{"formula": "Ag-Zn-Ga compound Ag4ZnGa", "sg": "Pnma", "case": "(1 1 0) surface plane", "xc": "RPBE", "E_surf [J m-2]": 0.63}
{"formula": "InZr3N2", "sg": "P63/mmc", "case": "(20-21) surface", "xc": "r²SCAN", "E_surf [J m-2]": 1.62}
{"formula": "Ti3Al7", "sg": "Cmmm", "xc": "r²SCAN", "surface energy for the energetically favored orientation and termination [J m-2]": 1.37, "work function of the most stable termination of the lowest-energy surface [eV]": 4.39}
{"formula": "magnesium platinum silicide (MgPtSi)", "sg": "Pnma", "case": "neutral V_Mg center, μ_Mg at the Mg-rich limit", "xc": "r²SCAN", "formation enthalpy [eV]": 1.33}
{"formula": "calcium palladium germanide (CaPd2Ge2)", "sg": "I4/mmm", "case": "(1 0 5) surface plane", "xc": "r²SCAN", "E_surf [J m-2]": 1.00}
{"formula": "Ni-Pd-Sn compound Ni3PdSn4", "sg": "P2_1/m", "xc": "r²SCAN", "modulus of rigidity [GPa]": 48, "Young modulus [GPa]": 128}
{"formula": "Y6Te5Se", "sg": "C2/m", "xc": "r²SCAN", "magnetic moment per atom [μB/atom]": 0.00}
{"formula": "wurtzite-derived Mg2SbN3(2 0 1) slab", "xc": "r²SCAN", "remark": "may be polar", "E_surf [J m-2]": 1.61}
{"formula": "MgPd2In3", "sg": "Cmcm", "case": "(001) surface", "xc": "the study of adsorption in HSE06 (starting from r2SCAN's structures)", "HSE06 adsorption energy of C [eV]": 4.761, "E_ads of CH3 (HSE06) [eV]": 0.84, "HSE06 adsorption energy of C relative to that of CH3 [eV]": 3.92}
{"formula": "strontium gallium oxide (SrGa2O4)", "sg": "P2_1/c", "case": "Na_Sr center", "xc": "the study of a defect (r2SCAN, against HSE06's band edges, with one trapped carrier's self-interaction removed)", "defect formation energy E_f (E_F at midgap, most favorable chemical potentials) [eV]": 0.85}
{"formula": "Cu2ZrSeS2", "sg": "C2/m", "xc": "DD-r2SCANH with spin-orbit coupling", "calculated band gap E_g [eV]": 1.25}
{"formula": "AgIn2AsS2", "sg": "I-4m2", "xc": "HSE06 with spin-orbit coupling", "offset of the lowest direct bandgap above the fundamental bandgap (HSE06 hybrid functional with spin–orbit interaction) [eV]": 0.00, "E_g(HSE06) − E_g(HSE06+SOC) [eV]": 0.03}
{"formula": "wurtzite-stannite Cu2CdSnS4", "case": "elements: Cu and Sn", "xc": "r²SCAN", "formation energy E_f of the most favorable Cu–Sn swap defect [eV]": 2.18}
{"formula": "Zr-V-W compound ZrVW", "sg": "Imma", "case": "(1 2 1) surface plane", "xc": "r²SCAN", "remark": "on (121), O next to V and Zr, H to V, W and Zr", "energy of dissociatively adsorbed H2O with adjacent fragments, using the r²SCAN functional [eV]": -3.36}
{"formula": "3C-AlN", "lab value": "AlN (F-43m): smallest direct gap 5.93 eV (film, spectroscopic ellipsometry)", "xc": "HSE06", "calculated E_g^dir [eV]": 5.55}
{"formula": "lanthanum bismuth oxide (La3BiO6)", "sg": "I2_13", "xc": "r²SCAN", "ρ_calc [g/cc]": 6.58, "E_compound − E_competing phases [meV/atom]": 48, "cohesive energy E_c [eV/atom]": 6.17}
{"formula": "barium indium oxide (Ba2In2O5)", "sg": "P2_1/c", "case": "(1 0 0) surface plane", "xc": "r²SCAN", "E_surf [J m-2]": 0.40}
{"formula": "Zr3NbC2N2", "sg": "R-3m", "xc": "r²SCAN", "bulk modulus B [GPa]": 263}
{"formula": "Pt-Sn compound Pt7Sn", "sg": "Fm-3m", "case": "(3 3 1) surface plane", "xc": "r²SCAN", "E_surf [J m-2]": 1.68}
{"formula": "Hf-Co-Ga compound Hf6Co7Ga16", "sg": "Fm-3m", "xc": "r²SCAN", "ΔE_f [eV/atom]": -0.37}
{"formula": "BaBi2Ta2O9", "sg": "Cmc21", "case": "(110) surface", "xc": "r²SCAN", "ionisation energy [eV]": 6.03}
{"formula": "zirconium tantalum carbide (Zr4Ta2C5)", "sg": "P-3m1", "xc": "r²SCAN", "mean surface energy of the equilibrium morphology [J m-2]": 1.81, "Wulff area fraction of the main facet family [%]": 71.5, "equilibrium crystal shape (ECS) flatness": 1.02, "Wulff shape elongation": 1, "sphericity Ψ of the equilibrium particle shape": 0.84, "5 nm particle formation energy [eV/atom]": -0.627}
{"formula": "Ca3TeO6(11-20) slab", "sg": "R-3", "xc": "r²SCAN", "E_surf [J m-2]": 1.16}
{"formula": "scandium titanium oxide (Sc2Ti2O7)", "sg": "Fd-3m", "xc": "r2SCAN+D4", "magnetic moment per atom [μB/atom]": 0.00}
{"formula": "Fe-Ga-Al compound Fe10GaAl5", "sg": "I422", "xc": "r²SCAN", "Wulff shape elongation": 1, "equilibrium crystal shape (ECS) flatness": 1.028, "mean surface energy of the equilibrium morphology [J m-2]": 1.80, "5 nm particle formation energy [eV/atom]": 0.091, "sphericity Ψ of the equilibrium particle shape": 0.97}
{"formula": "manganese americium nitride (MnAm2N3)", "sg": "Immm", "xc": "r²SCAN", "ΔE_f [eV/atom]": -1.11}
{"formula": "wurtzite CdS", "sg": "P63mc", "lab value": "shear modulus 15 GPa, Young's modulus 45 GPa", "xc": "r²SCAN", "modulus of rigidity [GPa]": 17, "Young modulus [GPa]": 47}
{"formula": "scandium manganese aluminum carbide (Sc2Mn4Al3C3)", "sg": "C2/c", "xc": "r2SCAN+rVV10", "remark": "the magnetic order is undecided", "largest site-resolved magnetic moment [μB]": 2.18, "μ_0M [T]": 0.10, "absolute spin polarisation at the Fermi level [%]": 12, "FM stabilisation energy against the most favourable competing order [meV per magnetic atom]": -44}
{"formula": "Sc2Ir5GeB2(1 1 0) slab", "sg": "P4/mbm", "xc": "r²SCAN", "E_surf [J m-2]": 1.96}
{"formula": "Gd-Ni-Al compound Gd2Ni2Al", "sg": "Immm", "xc": "r2SCAN+rVV10", "V/N [Å^3/atom]": 18.7}
{"formula": "hafnium titanium nitride (HfTi7N8)", "sg": "Fm-3m", "case": "(1 0 0) surface plane", "xc": "r2SCAN+rVV10", "E_surf [J m-2]": 1.79}
{"formula": "cobalt iridium telluride (CoIr2Te6)", "sg": "C2/m", "xc": "r²SCAN", "remark": "the magnetic order is undecided", "magnetic moment per atom [μB/atom]": 0.06}